formula  symmetry  system  experimental value  theory  remark  magnetic moment [μB per atom]
tolbachite (cupric chloride)  -  2D sheet, 1 layer  -  PBE+D3(BJ)  -  0.33
Co2B (dicobalt boride)  #140  -  saturation moment per atom 0.507 μB (printed per 3d atom)  DFT (PBEsol)  -  0.58
CoCu(11-20) surface  #166  3.7 Å film  -  PBE+rVV10L  -  0.89
SnCrTe3  -  2D sheet  -  hybrid DFT (HSE06)  -  0.60
MnNiSeTe(11-20) surface  #156  5.8 Å film  -  DFT (PBE)  -  0.63
MgTiAgTl  -  (110) thin film, about 10 Å thick, with Ga for the outermost Tl  -  DFT (PBE)  -  0.06
L21 TiCo2Sn(110) surface  -  4.2 Å film  -  DFT (PBEsol)  -  0.00
FeCo3  -  (001) thin film, about 8 Å thick ({111} on the underlying cubic axes), with Al for the outermost Fe  -  vdW-DF-cx  -  0.96
B2 iron rhodium(110) surface  #221  8.5 Å film  -  DFT (PBEsol)  -  2.11
DyMn2Si2  I4/mmm  -  saturation moment per atom 1.31 μB (ThCr2Si2 type, powder, 4.2 K, at 20 kOe, Faraday method)  DFT (r2SCAN)  -  1.81
Mn2ZnAl(110) surface  #123  7.7 Å film  -  DFT (PBEsol)  -  1.38
MnAlGe  -  (100) film, about 10 Å thick, with Cr for the outermost Mn  -  DFT (r2SCAN)  -  0.92
hübnerite (manganese(II) tungstate)  -  (001) slab, 10.0 Å film  -  SCAN  -  0.83
VSnSe4  #12  2D sheet, 2 layers  -  PBE+D3(BJ)  -  0.14
CdCl2-type cobalt dichloride  -  -  -  vdW-DF-cx  -  1.00
FeBr3 (ferric bromide)  #148  2D sheet, 1 layer  -  DFT-LDA  -  1.20
NiFe  #12  -  Fe0.5Ni0.5 (alloy, Fm-3m): saturation moment per atom 1.56 μB (single crystal, 300 K, disordered, volume magnetization)  revPBE  -  1.63
FeCoB2(100) surface  #119  4.4 Å film  -  DFT (PBEsol)  -  0.44
FeSn2  I4/mcm  (101) surface, 4.1 Å film  -  DFT (PBEsol)  not the ground state  0.72
FeNi2(100) surface  #139  3.8 Å film  -  DFT (PBE)  -  1.45
tetragonal dimanganese arsenide(001) surface  #129  19.0 Å film  -  DFT (r2SCAN)  -  2.06
TiCrSb2(11-20) surface  #164  4.0 Å film  -  DFT (PBEsol)  -  0.73
bcc elemental iron  #229  -  saturation moment per atom 2.2 μB (bcc)  DFT (r2SCAN)  -  2.61
rutile vanadium(IV) oxide(001) surface  #136  7.1 Å film  -  vdW-DF2  -  0.20